DFT results

OFR2 gives hexagonal ZrO a mean atomic volume of 12.7 Å³/atom. Experiment gives ZrO (Fm-3m) a volume of 12.33 Å³/atom (diffraction).
HSE06 hybrid DFT gives AgCuAsO4 [I-4, no. 82] ([100], [001] shear strain component = +1.5%) (remark: doubtful: it relaxed to a cell whose proportions differ from the given one's by over 8%; without LO-TO splitting) a highest optical phonon frequency at Γ of 835 cm^-1.
PET-MAD-S 1.6 (machine-learned potential) predicts that Na2Ag2Cl3Br [P4/mmm, no. 123] has an incompressibility of 37 GPa.
rev-vdW-DF2 gives Au2AgZn4 [R-3m, no. 166] a D(E) averaged from about 0.2 eV below to about 0.2 eV above EF of 0.276 states/eV per atom.
PET-MAD-S 1.6 (machine-learned potential) predicts that Zn3Cd2HgTe6 [P3m1, no. 156] (remark: without LO-TO splitting) has a highest optical phonon frequency at Γ of 193 cm^-1.
DFT (PBEsol) gives Cr6S [P-31m, no. 162] a lowest q = 0 optical phonon frequency ν_opt (minus sign if imaginary) of 31.48 cm^-1.
r2SCAN meta-GGA predicts that KBa2SbO5 [Immm, no. 71] has an ε(0) of 16.9.
DSH predicts that BaPb3S4 [Cmmm, no. 65] (uniaxially strained by -1.6% along [010]) has a calculated electronic band gap of 1.36 eV.
LAK predicts that Rb2NaAgTiTe4 [C222] has a mean atomic volume of 38.9 Å³/atom.
DFT (PBEsol) predicts that BaSrTe2 [P4/mmm] (+2% uniaxial strain along [001]) has a mean atomic volume of 39.8 Å³/atom.
DFT (PBEsol) gives MgCd7S8 [P3m1, no. 156] a zero-frequency electronic refractive index (directional average) of 2.425.
HSE06 hybrid DFT gives Li2NaInCl6 [R3, no. 146] (-2.4% biaxial strain parallel to (10-10)) a lowest q = 0 optical phonon frequency ν_opt (minus sign if imaginary) of 81.71 cm^-1.
HSE06 hybrid DFT gives MgTaCu2 [Pmmm, no. 47] a calculated electronic band gap of 0.00 eV.
MACE-MPA-0 (machine-learned potential) gives HfTiTaN3 [I4mm] a mean atomic volume of 10.9 Å³/atom.
DFT (PBEsol) gives Mg2ZrN2 [P-3m1, no. 164] a mean atomic volume of 13.5 Å³/atom.
PET-OMat-S (machine-learned potential) predicts that HfTi3Mo2Pt2 [I4mm, no. 107] has a mean atomic volume of 16.4 Å³/atom.